V₅W₃Pd₄ (Imm2) was studied in r²SCAN+SOC, where its computed electronic band gap equals 0.00 eV.

GeS (Amm2) was studied in HSE06 hybrid DFT, where its mean density of states in a window of roughly ±0.2 eV centred on EF equals 0.033 states/eV per atom.

Rh₈Ge (I4/mmm) (+3% biaxial strain in the (110) plane) was studied in optB88-vdW, where its mean density of states in a window of roughly ±0.2 eV centred on EF equals 1.433 states/eV per atom.

HfMnPt₂ (P4/mmm) was studied in DFT (PBEsol), where its magnetocrystalline anisotropy energy density (positive for an easy axis) equals 4.806 MJ/m³, its orbital moment of the most magnetic element equals 0.012 μ_B, its ν (Hill average) equals 0.291, its aggregate compressional wave velocity VP equals 4.620 km s⁻¹, its vt (polycrystal) equals 2.506 km s⁻¹ and its Debye temperature from elastic wave velocities equals 335.6 K.

ZnN4H8Cl2 (C2/m) was studied in PBEsol+D3 (remark: doubtful: it includes the strain energy of another functional's geometry), where its E_f equals -0.63 eV per atom.

Within DFT (PBEsol), Ir₃Si (I4/mcm) (-2% biaxial strain in the (110) plane) is found to have a volume per atom of 13.3 Å3/atom.

V₄AlSn (I422) (on the lattice of Ta4AlSn) was studied in DFT (PBEsol), where its elastic modulus C33 equals 185.8 GPa, its elastic modulus C44 equals 44.05 GPa, its ν (Hill average) equals 0.256, its aggregate compressional wave velocity VP equals 4.366 km s⁻¹, its vt (polycrystal) equals 2.499 km s⁻¹ and its Debye temperature from elastic wave velocities equals 315.7 K.

delafossite CuAlO₂ (R3̄m) (-1% uniaxial strain along [0001]) was studied in HSE06 hybrid DFT, where its electron effective mass m* equals 0.70 m0.

ZrSe (P6̄2m) was studied in MS0, where its volume per atom equals 22.6 Å3/atom.

Rh₂CuGe (Fm3̄m) was studied in HSE06 hybrid DFT, where its volume per atom equals 13.0 Å3/atom.

Within SevenNet-0 (machine-learned potential), SnTi₃C₂Se₂ (P3m1) (at 2 GPa) is found to have a volume per atom of 15.1 Å3/atom.

GaAlS3 (Cmc21) was studied in HSE06+D3, where its computed electronic band gap equals 3.62 eV.

Within DFT (PBEsol), KRb₅Cu₂Br₄ (C2/m) is found to have a bulk elastic modulus of 12 GPa.

Within GFN1-xTB (tight binding), GaB₃N₄ (Imm2) (remark: doubtful: it relaxed to a cell whose proportions differ from the given one's by over 8%) is found to have a volume per atom of 11.7 Å3/atom.

Al₄N₂AsSb (P3m1) was studied in WC (remark: doubtful: it includes the strain energy of another functional's geometry), where its E_f equals -0.52 eV per atom.

Within GLLB-SC, chalcopyrite CuAlTe₂ (-0.75% uniaxial strain along [001]) is found to have an electron effective mass m* of 0.13 m0.

Experimentally, C2H3N (P21/c) has a highest zone-centre phonon of 3000 cm⁻¹ (81 K, infrared transmission). C₂H₃N (P2₁/c) was studied in DFT-LDA (remark: without LO-TO splitting), where its highest optical phonon frequency at Γ equals 2994 cm-1.

Pt₄Mn₃Fe (I4/mmm) was studied in r2SCAN meta-GGA (remark: not the ground state), where its vt (polycrystal) equals 2.330 km s⁻¹ and its Debye temperature from elastic wave velocities equals 316.4 K.

Li₂MgSnTe₄ (I4̄) was studied in DFT (PBEsol), where its computed Eg (direct) equals 1.372 eV.

C7H8N4S (P21) (at 1 GPa) was studied in GLLB-SC, where its electron effective mass m* equals 5.99 m0.

Within DFT (PBEsol), Ag₃Cu₃Al (R3m) is found to have a unit-cell parameter a of 2.773 Å, a length of lattice vector c of 45.11 Å, a mass per unit volume of 8.976 g/cm3 and an average nearest-neighbour interatomic distance of 2.626 Å.

Ta₂Ag (Fmmm) was studied in r2SCAN meta-GGA, where its volume per atom equals 17.7 Å3/atom.

B4P3Bi (I-42m) was studied in PET-OMAD-S (machine-learned potential), where its elastic modulus C44 equals 125.6 GPa, its ν (Hill average) equals 0.197, its aggregate compressional wave velocity VP equals 7.202 km s⁻¹, its vt (polycrystal) equals 4.424 km s⁻¹ and its Debye temperature from elastic wave velocities equals 615.5 K.

Within DFT (PBEsol), EuCa₂Sn₄ (Immm) is found to have an aggregate compressional wave velocity VP of 3.348 km s⁻¹, a vt (polycrystal) of 1.784 km s⁻¹ and a Debye temperature from elastic wave velocities of 191.9 K.

Within HSE06 hybrid DFT, Ca₂LaInS₄ (P2/m) is found to have a computed electronic band gap of 0.44 eV.

Nd2MnO4 (I4/mmm) (on the lattice of Nd2CuO4) was studied in PBEsol+SOC, where its maximum atom-resolved spin moment equals 3.164 μ_B and its largest orbital moment magnitude on any atom equals 2.165 μ_B.

Within rVV10, C₁₆H₁₂N₈O₂ (P1̄) is found to have a hole conductivity effective mass (directional harmonic mean) of 2.682 m0.

C₂H₁₀N₂OSe₃W (P2₁/c) was studied in rVV10 (remark: without LO-TO splitting), where its highest optical phonon frequency at Γ equals 3146 cm-1.

orthorhombic perovskite SrMoO₃ (Imma) (-1.6% biaxial strain in the (001) plane) was studied in DFT (PBEsol), where its mean density of states in a window of roughly ±0.4 eV centred on EF equals 0.369 states/eV per atom, its energy relative to the unstrained structure equals 5.713 meV per atom and its direction-averaged in-plane stress σip (positive for tension) equals -4.724 GPa.

NiFe₃O₆ (Cmmm) was studied in AM05, where its net magnetization equals 0.43 μB per atom.

TlCrIO6 (C2) (spins 120° spiral) was studied in DFT (PBEsol), where its net magnetization equals 0.00 μB per atom.

Sn2SeTe (Pmn21) (+2.4% uniaxial strain along [100], other dimensions held) was studied in r2SCAN meta-GGA, where its hole conductivity effective mass (directional harmonic mean) equals 0.229 m0.